Simulation summary

With PET-MAD-S 1.6 (machine-learned potential), we obtain for rhombohedral Si2CGe in R3m, No. 160 a volume per atom of 15 A^3/atom. With PBE, we obtain for hexagonal LiCuPb in P63/mmc, No. 194 a volume per atom of 19 A^3/atom. With optB88-vdW, we obtain for monoclinic NbWS2Se2 in Cm, No. 8 a volume per atom of 21 A^3/atom. With SevenNet-l3i5 (machine-learned potential), we obtain for ZrTiS4 in P21212 a volume per atom of 21 A^3/atom. Calculations on rhombohedral Co2Ni3Cu2 in R3m, No. 160 with PET-OMat-S (machine-learned potential) yield a volume per atom of 11 A^3/atom. With PET-OMat-S (machine-learned potential), we obtain for monoclinic Ta3Nb3PN5 in C2, No. 5 a volume per atom of 12 A^3/atom. With SevenNet-l3i5 (machine-learned potential), we obtain for rhombohedral AuZn in R-3m, No. 166 a volume per atom of 16 A^3/atom. In experiments on AuZn (Pm-3m), the volume is 15.48 Å³/atom (diffraction). With PET-OMAD-S (machine-learned potential), we obtain for tetragonal ordered Sc0.5Al0.5N in P4/mmm, No. 123 a volume per atom of 10 A^3/atom. With PBE, we obtain for AlB2-type TiB2 in P6/mmm a volume per atom of 9 A^3/atom. When it is measured, the volume is 8.59 Å³/atom (diffraction). Calculations on GeBi2Te4 in R3m with r2SCAN+rVV10 yield a volume per atom of 33 A^3/atom. As measured, GeBi2Te4 (R-3m) has a volume of 29.61 Å³/atom (diffraction). Calculations on tetragonal ordered Hf0.5Ti0.5O2 in I41/a, No. 88 with optB88-vdW yield a volume per atom of 11 A^3/atom. With r2SCAN+rVV10, we obtain for hcp magnesium a volume per atom of 22 A^3/atom. Experimentally, it has a volume of 23.24 Å³/atom (diffraction). With r²SCAN, we obtain for Cd3SSe2 in Cmc21 a volume per atom of 28 A^3/atom. Calculations on InB3N2P2 in Cm with PET-OMAD-S (machine-learned potential) yield a volume per atom of 13 A^3/atom. With PBEsol, we obtain for tetragonal CsPbCl2Br in P4/mmm, No. 123 a volume per atom of 37 A^3/atom. Calculations on fluorite-type barium fluoride with PET-MAD-S 1.6 (machine-learned potential) yield a volume per atom of 20 A^3/atom. In the lab, it shows a volume of 19.86 Å³/atom (diffraction).